Calculated properties

According to r²SCAN, Fe2Au5Si (Pbam) (remark: not the ground state) has a mean atomic volume of 16.1 Å³/atom. At the rev-vdW-DF2 level, HfPtS4 (C2/m, monoclinic) shows a mean atomic volume of 20.6 Å³/atom. According to rVV10, C14H14Cl2HgN2O (P-1, triclinic) (remark: doubtful: the cell isn't fully relaxed) has a mean atomic volume of 10.8 Å³/atom. When C14H14Cl2HgN2O (P-1) is measured, the volume is 11.55 Å³/atom (293 K, diffraction). At the PET-OMAD-S (machine-learned potential) level, Sc2InGa2N5 (C2/m) shows a mean atomic volume of 10.8 Å³/atom. At the HSE06 level, Ta2Cr (I4/mmm, tetragonal) ([110] axis strained uniaxially by +1%) shows a mean atomic volume of 15.8 Å³/atom. According to PBEsol, D88 Mn5Ge3 (ε_biax = +2.4% in the (0001) plane) has a mean atomic volume of 13.6 Å³/atom. At the PBEsol+D3(BJ) level, C5H3I2N (Fmm2) (at 3 GPa) shows a mean atomic volume of 12.8 Å³/atom. In the lab, C5H3I2N (Fmm2) at ambient pressure shows a volume of 16.30 Å³/atom (148 K, diffraction). According to HSE06, Sb4N6O (Pnnm, orthorhombic) has a mean atomic volume of 21.3 Å³/atom. At the PBEsol level, Sr2WTiO6 (C2/m, monoclinic) shows a mean atomic volume of 12.1 Å³/atom. At the MACE-MPA-0 (machine-learned potential) level, Hf2RuPdP2 (Ama2, orthorhombic) shows a mean atomic volume of 17.7 Å³/atom. According to HSE06, TaHf7 (I4/mmm, tetragonal) has a mean atomic volume of 22.1 Å³/atom. According to r²SCAN, Cs2MoI3Br3 (P-3m1, trigonal) (ε_biax = +1% in the (0001) plane) has a mean atomic volume of 40.0 Å³/atom.